Simulation summary

- AlIn4GaS6, 2D sheet: PBEsol calculated E_gap 1.7 eV
- HfPtNi2Si4 (Pm): revTPSS calculated E_gap 0.0 eV
- M'-YTaO4 (P2/c), +3% biaxial strain in the (100) plane: HSE06@PBE calculated E_gap 6.0 eV [experiment: YTaO4 (P2/c): optical gap 5.1 eV (at an unstated temperature, from absorption and luminescence, on a powder)]
- TaNbAsP (Imm2, orthorhombic), -1.2% biaxial strain parallel to (010): LDA calculated E_gap 0.0 eV
- Al2NP (R3m, rhombohedral), uniaxial ε_[1-100] = +1.6%, ε_⊥ = 0: PBEsol calculated E_gap 0.0 eV
- HfSeTe (C2/m), -1.5% uniaxial strain along [010]: PBE calculated E_gap 0.0 eV
- SnSiO4 (Cc): PBE (remark: doubtful) calculated E_gap 2.8 eV
- alpha-lithium nitride, -0.5% biaxial strain parallel to (0001): GW (G₀W₀@PBEsol) calculated E_gap 1.9 eV [experiment: unstrained Li3N (P6/mmm): band gap 2.2 eV (300 K)]
- SnSi3 (P-4m2, tetragonal), uniaxial [110] strain of +2.25%: HSE06@PBE calculated E_gap 0.7 eV
- BaLiTeF (P4/nmm): PBE calculated E_gap 2.7 eV
- ZrTiS3Se (P3m1, trigonal), shear strain of +1.8% between the [1-100] and [0001] directions: r2SCAN+D3(BJ) calculated E_gap 0.3 eV
- TaNb3P4 (C2), +3% biaxial strain in the (001) plane: HSEsol calculated E_gap 0.0 eV
- zinc silicate-II, +0.75% biaxial strain parallel to (001): HSE06@PBE calculated E_gap 4.7 eV [experiment: unstrained Zn2SiO4 (willemite, R-3): band gap 5.4 eV]
- TaNbC2 (P4/mmm), +1.5% uniaxial strain along [110]: PBEsol calculated E_gap 0.0 eV
- CoRu3Si4 (Pm, monoclinic), under 6 GPa: PBE calculated E_gap 0.0 eV
- GeS, sheet: LDA calculated E_gap 1.2 eV
- tantala (Ta2O5) (Cmmm, orthorhombic): PBE calculated E_gap 2.2 eV [experiment: Ta2O5 (phase not stated): band gap 4.0 eV (n-type)]
- alpha-SnS (Pnma), +1.2% biaxial strain in the (100) plane: HSE06@PBE calculated E_gap 1.6 eV [experiment: unstrained SnS (Pnma): band gap 1.1 eV]
- bismuth oxyselenide (Bi2O2Se) (I4/mmm, tetragonal): GW (G₀W₀@PBE) calculated E_gap 1.1 eV
- CdZnO2 (P3m1, trigonal), +1.5% biaxial strain parallel to (0001): HSE06 calculated E_gap 1.5 eV
- Bi2RuAlO6 (R-3): PBEsol calculated E_gap 0.0 eV
- Mn2FeNi9 (Cmmm, orthorhombic): PBEsol calculated E_gap 0.0 eV
- HfNb (P21/m, monoclinic), constrained to the TaNb lattice: r2SCAN calculated E_gap 0.0 eV [experiment: unstrained HfNb (phase not stated): band gap 0 eV (a metal, no gap)]
- MgZn3O4 (Pm, monoclinic), shear strain of +4.5% between the [100] and [001] directions: HSE06@PBE calculated E_gap 3.0 eV [experiment: Mg0.25Zn0.75O (alloy, wurtzite, P63mc): band gap 3.8 eV (film, 300 K, optical absorption)]
- rutile germania (P42/mnm, tetragonal), +0.5% biaxial strain parallel to (001): r2SCAN calculated E_gap 2.3 eV [experiment: unstrained GeO2 (rutile, P42/mnm): band gap 4.6 eV (single crystal, spectroscopic ellipsometry)]
- Ga4TeSe3 (P-3m1, trigonal), ordered P-3m1 structure with 17% unlike-atom pairs: HSE06@PBE calculated E_gap 1.1 eV
- B3 magnesia, constrained to the ZnO lattice: PBE0 calculated E_gap 6.0 eV [experiment: unstrained MgO (phase not stated): band gap 7.8 eV (bulk value, approximate)]
- Ge2As2Te5 (P-3m1, trigonal), uniaxial [11-20] strain of +3%: PBE0@PBE (remark: doubtful: the k-points may have missed a band edge, or a crossing of bands) calculated E_gap 1.0 eV
- anti-Ruddlesden-Popper Ba4Sb2O (I4/mmm, tetragonal), uniaxial [110] strain of +3%: SCAN calculated E_gap 0.9 eV
- 2H-tungsten diselenide (P63/mmc, hexagonal), +1.5% biaxial strain parallel to (0001): LDA calculated E_gap 0.9 eV [experiment: unstrained WSe2 (2H, P63/mmc): band gap 1.2 eV (bulk, indirect)]
- rock-salt NaBr (Fm-3m), at 1.5 GPa: GW (G₀W₀@LDA) calculated E_gap 6.7 eV [experiment: NaBr (rock-salt, Fm-3m) at ambient pressure: band gap 7.5 eV (approximate)]
- TiSi3O8 (C2/m, monoclinic): GLLB-SC calculated E_gap 3.9 eV